Simulation summary

## CuIn2 (Fm-3m)
HSE06 hybrid DFT results
calculated energy gap: 0.00 eV

## ZrPd5As (P4/mmm)
GGA-PBEsol results
calculated energy gap: 0.00 eV

## CaFeCoP2 (I-4m2), on the lattice of BaFeCoP2
HSE12s results
calculated energy gap: 0.00 eV

## MgY3O (Pm-3m)
r²SCAN+rVV10 results
calculated energy gap: 0.00 eV

## Zr2N2O (I4/mmm), +1.6% biaxial strain in the (001) plane
r²SCAN0 results
calculated energy gap: 3.58 eV

## CuO (P4_2/mmc), -1.2% uniaxial strain along [001]
GGA-PBEsol results
calculated energy gap: 0.00 eV

## In2Al2GaSb4As (Imm2)
B3LYP results
calculated energy gap: 0.95 eV

## LiRh2Ga (Fm-3m), on the lattice of LiRh2Al
PBEsol+SOC results
calculated energy gap: 0.00 eV

## In2Al2N3P (C2)
HLE16 results
calculated energy gap: 1.11 eV

## HgAlSBr (Cm), on the lattice of HgAlSeBr
DD-r²SCANH results
calculated energy gap: 2.89 eV

## HfSnO4 (Cmmm)
PBEsol+U results
calculated energy gap: 2.13 eV

## CsKZrF6 (P312)
SCAN0 results
calculated energy gap: 10.08 eV

## Ca3Al4Ga2 (P-62m)
GGA-PBEsol results
calculated energy gap: 0.00 eV

## Ga2SiSe (I-42d), -1% biaxial strain in the (100) plane
r²SCAN0 results
calculated energy gap: 2.55 eV

## TiGeO4 (Cmmm), at 5 GPa
HSE06 hybrid DFT results
calculated energy gap: 2.92 eV

## ScAl3N4 (Amm2), +2% biaxial strain in the (010) plane, other dimensions held
M06-HF results
calculated energy gap: 9.62 eV

## V (Im-3m)
HISS results
calculated energy gap: 0.00 eV
measured: band gap 0 eV (a metal, no gap)

## K3NaH2O2Cl2 (Pm)
GGA-PBEsol results
calculated energy gap: 3.74 eV

## TiIrGe (P-6m2), +1.5% uniaxial strain along [0001]
v2-sregTM results
calculated energy gap: 0.00 eV
measured: unstrained TiIrGe (Pnma): band gap 0 eV (a metal, no gap)

## VAgSi2 (P4/mmm)
PBEsol+DMFT results
calculated energy gap: 0.00 eV

## SrYScTe4 (P2/m), +2.4% biaxial strain in the (001) plane, other dimensions held
QSGW results
calculated energy gap: 1.85 eV

## Ga4Al4P3As5 (Cm), on the lattice of In4Al4P3As5
HSE06 hybrid DFT results
calculated energy gap: 1.51 eV

## Os4Al3Si (P4/mmm), on the lattice of Fe4Al3Si
r2SCAN meta-GGA results
remark: doubtful: it relaxed to a cell whose proportions differ from the given one's by over 8%
calculated energy gap: 0.00 eV

## BaSrCaFeSe6 (F-43m)
HSE06 hybrid DFT results
calculated energy gap: 0.00 eV

## InAl3N4 (P3m1), +1% uniaxial strain along [0001]
r²SCANh results
calculated energy gap: 2.41 eV

## TiNb5Fe4Pd2 (I4/mmm)
MS2 results
calculated energy gap: 0.00 eV

## Sn2S3Se (P3m1)
HSE06+D3(BJ) results
calculated energy gap: 0.00 eV

## Al2NP (P3m1), -1% biaxial strain in the (0001) plane
BLYP results
calculated energy gap: 0.00 eV

## Bi2TlO4F (C2/m)
r²SCAN+D3(BJ)-ATM results
calculated energy gap: 1.96 eV

## antifluorite Ca2Ge, +1.5% biaxial strain in the (001) plane, other dimensions held
HSE06 hybrid DFT results
calculated energy gap: 1.01 eV

## CsAgCaTe2 (I-4m2)
r2SCAN meta-GGA results
calculated energy gap: 2.20 eV

## ZrMo2C (P6_3/mmc)
HSE12s+SOC results
calculated energy gap: 0.00 eV